SiSe2 (space group P41212) | r2SCAN | volume 22.0 Å³ per atom [expt.: SiSe2 (Ibam): volume = 28.28 Å³/atom (diffraction)]
vuorelainenite (MnV2O4) | r2SCAN (remark: not the ground state) | formation energy -2.45 eV per atom
infinite-layer SrCuO2 (space group P4/mmm), +2.25% shear strain between [110] and [001] | HSE06 | density of states within about 0.2 eV of the Fermi level 0.140 states/eV per atom | energy relative to the unstrained cell 1.051 meV/atom | shear stress 1.134 GPa
GaSiO3 (space group P-31m) | BEEF-vdW | volume 11.9 Å³ per atom
KHCl2 (space group I4/mcm) | PBEsol | formation energy -1.32 eV per atom
α-tantalum hemicarbide (space group P-3m1), -0.8% (11-20) biaxial strain | r2SCAN | volume 13.7 Å³ per atom [expt.: unstrained Ta2C (P-3m1): volume = 13.77 Å³/atom (293 K, diffraction)]
rhombohedral YOBr (yttrium oxybromide) (space group R-3m) | HSE06+D3(BJ) | calculated band gap 4.88 eV
monoclinic Cu2 Hg1 S4 Si1 (space group Pc), [001], [010] shear strain component = +1.5% | AK13 | calculated smallest direct gap 1.424 eV
wurtzite zinc oxide | AM05 | volume 11.9 Å³ per atom [expt.: volume = 11.90 Å³/atom (293 K, diffraction)]
orthorhombic Ge1 In2 O7 Si1 (space group Imma) | PBEsol | formation energy -1.99 eV per atom
tetragonal Sn3 Sr1 Zn1 (space group I4mm) | HSE06 | calculated band gap 0.00 eV
monoclinic N1 O1 Ti4 (space group P2/m), at the lattice parameters of Ti4CO | MACE-MPA-0 (machine-learned potential) (remark: without LO-TO splitting) | highest zone-center phonon frequency 438 cm⁻¹
orthorhombic S8 Sn1 V2 W1 (space group Pmm2) | HSE06+D3(BJ) | calculated band gap 0.00 eV
tetragonal In2 La5 Lu1 N2 (space group I4/mmm) | HISS (remark: without LO-TO splitting) | highest zone-center phonon frequency 409 cm⁻¹
rhombohedral Sb2 Sn1 Te4 (space group R-3m), +2.4% (0001) biaxial strain | r2SCAN+rVV10 | strain normal to the (0001) plane -2.765 %
rutile hafnium oxide | HSE06 | calculated smallest direct gap 5.615 eV [expt.: HfO2 (phase not stated): smallest direct gap = 5.9 eV]
ScBiSb2Se2Te4 (space group Pm), +0.5% biaxial strain in the (010) plane | DD-RSH-CAM | calculated band gap 0.93 eV
orthorhombic RbHS (rubidium hydrosulfide) (space group Cmcm), -1% (001) biaxial strain | BEEF-vdW | volume 27.6 Å³ per atom
Cu2ZnSnS4 (space group I-4), +2.4% biaxial strain in the (001) plane, other dimensions held | PBEsol | calculated band gap 0.00 eV
monoclinic Al2 Au2 S3 Se1 (space group Pm) | HSE06+D3 | volume 23.6 Å³ per atom
monoclinic Al1 As1 In2 P2 (space group Cm) | PET-OMat-S (machine-learned potential) (remark: without LO-TO splitting) | highest zone-center phonon frequency 404 cm⁻¹
Bi2O2Se (space group I4/mmm), +0.5% uniaxial strain along [001] | PBEsol (remark: doubtful) | lattice thermal conductivity across the c axis at 300 K 3.333 W/(m K) [expt.: unstrained Bi2O2Se (I4/mmm): thermal conductivity = 1.74 W/(m K) (single crystal, in the basal plane, 300 K, frequency-domain thermoreflectance)]
monoclinic Cd1 Cu2 Ge1 Se1 Te3 (space group Cm), +1.5% (001) biaxial strain, out-of-plane dimension fixed | PBEsol | density of states within about 0.2 eV of the Fermi level 0.065 states/eV per atom | energy relative to the unstrained cell 4.438 meV/atom | mean in-plane stress, positive in tension 1.717 GPa
rhombohedral Al2 B2 Ga1 Sb5 (space group R3m) | r2SCAN | lowest optical phonon at the zone centre (negative if imaginary) 40.02 cm⁻¹ | mean lattice thermal conductivity at 300 K 21.26 W/(m K) | lattice thermal conductivity across the c axis at 300 K 25.12 W/(m K) | mean lattice thermal conductivity at 300 K with a single isotope of each element 22.23 W/(m K)